Compound	Symmetry	Case	Theory	Result	experiment
C6H2Cl2O4	P2_1/c, monoclinic	external pressure of 6 GPa	HSE06+D3(BJ)	calculated smallest direct gap 1.711 eV; harmonic mean of the directional hole effective masses 2.095 m₀	-
Pd-Cu-Ag compound PdCu2Ag	P4/mmm, tetragonal	-	DFT (r2SCAN)	frequency of the lowest Γ-point optical mode (negative values denote imaginary frequencies) 119.0 cm⁻¹	-
O6SbSr2Ta	Fm-3m, cubic	external pressure of 6 GPa	DFT (PBEsol)	cell volume per atom 14 Å^3/atom	-
wurtzstannite CZGeS	-	-	HSEsol	calculated smallest direct gap 1.747 eV	smallest direct gap = 2.38 eV (300 K, electrolyte electroreflectance)
Ge3H3O6Sc	R3m, rhombohedral	external pressure of 6 GPa	DFT (r2SCAN)	volume strain εV -15.24 %	-
cobalt platinum arsenide CoPtAs	P4/nmm, tetragonal	-	DFT (r2SCAN)	calculated density 13.22 g/cm3; average nearest-neighbor distance 2.346 Å; unit cell dimension a 3.722 Å; unit-cell parameter c 5.963 Å; average distance from the Pt site to its 9 nearest neighbors 2.764 Å	-
AsLiOSe	Cm, monoclinic	-	DFT (r2SCAN)	cell volume per atom 19 Å^3/atom	-
ordered BiGaS1.5Te1.5	R3m, rhombohedral	-	hybrid DFT (HSE06)	calculated VBM–CBM gap 0.5 eV	-
Ni-Al compound Ni5Al3	P3m1, trigonal	-	PET-OMat-S (machine-learned potential)	formation energy per atom -0.1 eV/atom	-
ordered In0.5Ga0.25Al0.25N	Amm2, orthorhombic	under uniaxial strain of +1% in the [100] direction, other dimensions fixed	DFT (r2SCAN)	calculated smallest direct gap 1.035 eV	-
chromium mercury oxide CrHgO2	R-3m, rhombohedral	↑↑↓↓ spin order	LDA (VWN)	electronic density of states near the Fermi level (within about 0.4 eV) 0.723 states/eV per atom; largest on-site spin moment 1.953 Bohr magnetons; E − E(FM start) 94.74 meV per Cr atom	-
potassium samarium sulfide KSmS2	R-3m, rhombohedral	-	DFT (PBEsol)	electronic density of states near the Fermi level (within about 0.2 eV) 2.170 states/eV per atom; average electron speed at the Fermi level 0.509 10⁵ m/s; near-EF spin polarization 100 %; G_VRH 22.67 GPa; E_VRH 57.29 GPa; elastic modulus C11 75.76 GPa	-